Computed values

| crystal | symmetry | system | functional | remark | top zone-centre optical mode [cm-1] | lab value |
|---|---|---|---|---|---|---|
| CdHgS2 | R3m, No. 160 | P = 4.5 GPa | r2SCAN | without LO-TO splitting | 319 | - |
| MgGd3O | Pm-3m | - | r2SCAN | not the ground state; without LO-TO splitting | 299 | - |
| VMoS2Se2 | P-6m2, No. 187 | - | rVV10 | without LO-TO splitting | 382 | - |
| TaPd2P2 | P-3m1 | - | SevenNet-0 (machine-learned potential) | without LO-TO splitting | 284 | - |
| YCoSi | P4/nmm, No. 129 | - | PBEsol | without LO-TO splitting | 368 | - |
| Ti3In2Al | P4/mmm | - | MACE-MPA-0 (machine-learned potential) | without LO-TO splitting | 293 | - |
| Ba2CuZn | R3m | - | HSE06 | without LO-TO splitting | 136 | - |
| Ga7As5Sb2 | I-4m2, No. 119 | - | PET-OMat-S (machine-learned potential) | without LO-TO splitting | 253 | - |
| TaTiCN | Pmm2, No. 25 | - | PET-OMat-S (machine-learned potential) | without LO-TO splitting | 595 | - |
| tetragonal BaO2 | I4/mmm | -1.5% biaxial strain in the (110) plane | r2SCAN | without LO-TO splitting | 924 | unstrained BaO2 (I4/mmm): highest zone-centre phonon = 843 cm⁻¹ (powder, Raman) |
| Ba2Ni2In | R-3m, No. 166 | P = 1 GPa | r2SCAN | without LO-TO splitting | 220 | - |
| ZrSn3Te8 | R-3m, No. 166 | - | LDA | without LO-TO splitting | 192 | - |
| Ca2Bi3 | Immm, No. 71 | - | HSE06 | without LO-TO splitting | 175 | - |
| SrTiBr6 | R-3m, No. 166 | - | PET-MAD-S 1.6 (machine-learned potential) | without LO-TO splitting | 261 | - |
| NaGeO6I | P312, No. 149 | - | r2SCAN | without LO-TO splitting | 720 | - |
| Ba2Sr2Cu | P4/mmm, No. 123 | - | PBEsol | without LO-TO splitting | 139 | - |
| BaNiO3 | P63mc | -1% biaxial strain in the (0001) plane | r2SCAN | doubtful; without LO-TO splitting | 652 | - |
| P4S5 | P21 | - | PET-OMAD-S+D3(BJ) (machine-learned potential) | without LO-TO splitting | 636 | - |
| Mg2AgZn2Hg | C2/m, No. 12 | - | PET-OMat-S (machine-learned potential) | without LO-TO splitting | 244 | - |
| In3AlP4 | Amm2, No. 38 | - | r2SCAN | without LO-TO splitting | 394 | - |
| rhombohedral dibismuth triselenide | - | uniaxial strain ∥ [11-20]: +1.2% | LDA | without LO-TO splitting | 179 | unstrained Bi2Se3 (R-3m): highest zone-centre phonon = 180 cm⁻¹ (bulk A1g(2) mode, cooled in He-flow cryostat, Raman scattering) |
| BaLaAuO4 | I4mm, No. 107 | - | r2SCAN | without LO-TO splitting | 717 | - |
| HfPd2In | Fm-3m, No. 225 | - | r2SCAN | without LO-TO splitting | 153 | - |
| L12 PdCu3 | Pm-3m, No. 221 | - | HSE06 | without LO-TO splitting | 227 | - |
| FeB-type hafnium monosilicide | - | - | PBEsol | without LO-TO splitting | 410 | - |
| CaMgAu2In2 | P-3m1, No. 164 | - | PET-MAD-S 1.6 (machine-learned potential) | without LO-TO splitting | 219 | - |
| CsI2 | C2/m, No. 12 | +6.75% [010]/[100] shear strain | HSE06 | without LO-TO splitting | 170 | - |
| InBPSb | R3m | - | SevenNet-0 (machine-learned potential) | doubtful: it relaxed to a cell whose proportions differ from the given one's by over 8%; without LO-TO splitting | 563 | - |
| YPb | Cmcm, No. 63 | - | PBEsol | without LO-TO splitting | 155 | - |
| Fe3InAl2 | P4/mmm, No. 123 | - | PET-OMat-S (machine-learned potential) | without LO-TO splitting | 332 | - |
| magnesium orthostannate (Mg2SnO4) | Cmc21, No. 36 | P = 5 GPa | r2SCAN | without LO-TO splitting | 726 | - |
| gallium sesquitelluride (Ga2Te3) | I41md, No. 109 | under biaxial strain of +1.5% in the (001) plane, other dimensions fixed | PBEsol | without LO-TO splitting | 248 | - |